How well do first-principles methods describe KNiAu3C6N6 (P312)?

Lattice constant a: calculated: r²SCAN 6.808 Å; HSE 7.168 Å | lab: 6.753 Å (100 K, X-ray diffraction)
Lattice constant c: calculated: HSE 7.455 Å; r²SCAN 7.676 Å | lab: 7.752 Å (100 K, X-ray diffraction)